Crystal  Symmetry  Case  Functional  Remark  Result  measured
Zr2Mo  #63  -  a learned potential, on a structure that the potential relaxed and DFT didn't  -  volume by a learned potential, on a structure that it relaxed and DFT didn't 19.97 Å³ per atom; formation energy by a learned potential, on a structure that it relaxed and DFT didn't 0.044 eV per atom; energy above rivals by a learned potential, on a structure that it relaxed and DFT didn't 104 meV per atom  -
alpha-mercury(II) iodide  #137  -  r2SCAN+D4  -  calculated least direct gap 1.52 eV  band gap 2.15 eV (298 K)
ordered Hf0.5Ti0.5Cl  #160  -  r²SCAN  -  energy of formation -1.4 eV per atom  -
LiCuSb2S4  #11  -  r2SCAN+rVV10  -  lowest optical vibration at Γ 26 cm⁻¹; highest vibration at Γ, with the longitudinal shift 426 cm⁻¹; lowest polar vibration 26 cm⁻¹; static birefringence 2.82  -
NaAuBr4  #140  -  r2SCAN+rVV10  -  volume 28 Å³ per atom  -
ZnFeInO4  R3m  -  r²SCAN  -  calculated least direct gap 1.31 eV  -
CaTl3O  #123  -  r2SCAN+rVV10, from the Fermi surface  -  mean plasma frequency 6.39 eV  -
CsNbO2F2  #123  gap: HSE06, wavelength: 589, thickness: 500  r2SCAN+rVV10  -  calculated Kane energy of the transition across the least direct gap 4.10 eV  -
LaRuGeSi2  #107  -  PBEsol, Reuss's bound at 300 K  -  Reuss bulk modulus at 300 K by PBEsol 115.8 GPa  -
Li2ThN2  #164  -  G0W0 from r2SCAN  -  calculated excess of the least direct gap over the band gap by G0W0, before the exciton 0.26 eV  -
ZrNbO2Cl4  #2  -  HSE  -  calculated least direct gap 2.67 eV  -
LiNiGa2  #225  -  GGA-PBE  -  energy of formation -0.4 eV per atom  -
Na2CdF4  #122  -  HSE06, on the structure from r2SCAN  -  electronic permittivity in HSE06 2.17  -
PbI2 (lead diiodide)  #129  -  rev-vdW-DF2  -  energy of formation -0.5 eV per atom  PbI2 (P-3m1): formation enthalpy -41.9 kcal/mol (298 K)
Zr2SnN  #194  -  r²SCAN  -  plasma energy in r2SCAN 5.40 eV; resistivity at 300 K of a square wire 8 nm wide in r2SCAN 24.3 μΩ cm; phonon-limited resistivity at 77 K by Ziman's formula in r2SCAN 2.58 μΩ cm; rise of the phonon-limited resistivity with temperature at 300 K in r2SCAN 0.40 % per K; Drude lifetime of the electrons at 300 K in r2SCAN 8.3 fs; ratio of the highest to the lowest resistivity by direction in r2SCAN 3.06  -
Na2Ca2N  #164  -  GGA-PBEsol  -  phonon-limited resistivity at 300 K along the best direction 5.18 μΩ cm; ratio of the highest to the lowest resistivity by direction 26.29; resistivity at 300 K of a square wire 8 nm wide 17.4 μΩ cm  -
Zn2TiO4 (zinc orthotitanate)  #74  -  r²SCAN  -  volume 11 Å³ per atom  Zn2TiO4 (P4322): volume 10.81 Å³/atom (diffraction)
Ba15Be4O12Te7  P-3m1  -  r²SCAN  -  net moment 0.0 μB per atom  -
TlS  I4/mcm  -  GGA-PBE  -  mean electron mass 0.35 electron masses  electron mass 0.07 m_e (tetragonal)
Sc2TaMoC4  #194  -  r²SCAN  -  volume 11 Å³ per atom  -
Rb4CaSb2  #166  -  r2SCAN+rVV10  without LO-TO splitting  top optical phonon 256 cm⁻¹  -
Rb2TiO3 (rubidium metatitanate)  #11  -  r²SCAN  -  density 4.07 g/cm³; energy above competing phases 50 meV/atom; cohesive energy 5.02 eV/atom  -
MgZn  Fd-3m  -  r²SCAN  -  net moment 0.0 μB per atom  -
spinel ZnGa2O4  Fd-3m  -  a calculation of effective masses (r2SCAN on HSE06's structure, without spin-orbit coupling)  -  mean hole mass in r2SCAN 2.07 mₑ; density-of-states mass of the electrons 0.27 mₑ; electron mass in the lightest direction 0.27 mₑ; electron mass in the heaviest direction 0.27 mₑ; electrons' distance to the next band at their edge 3.62 eV; density-of-states mass of the holes 13.14 mₑ  -
CuInSnS4  Imma  -  HSE  -  net moment 0.0 μB per atom  -
Ca3Y5Al4  #123  -  r²SCAN  -  volume 29 Å³ per atom  -
Sc(ClO2)3  #155  -  r²SCAN  without LO-TO splitting  top optical phonon 869 cm⁻¹  -
Li2Si5O11  #14  -  r2SCAN+rVV10  -  energy of formation -2.9 eV per atom  -
BaGeTeO6  #149  -  DD-r2SCANH with spin-orbit coupling  -  calculated band gap 6.7 eV  -
ZrOsSb  #216  -  PET-OMAD  -  rise of pressure for each kelvin at fixed volume and 300 K by a learned potential 3.82 MPa/K  -
wurtzite-stannite Cu2CdSiS4  -  -  r²SCAN  -  hole mass in the heaviest direction 2.72 mₑ; holes' distance to the next band at their edge 0.15 eV; least vertical distance from the electrons' band to the next, near its edge 0.63 eV; holes' least distance to the next band, among the states near their edge 0.08 eV  -
CsIr2Bi2  #139  wavelength: 633, thickness: 10  r2SCAN, from the optical spectrum  -  plasma energy of the free electrons 3.01 eV  -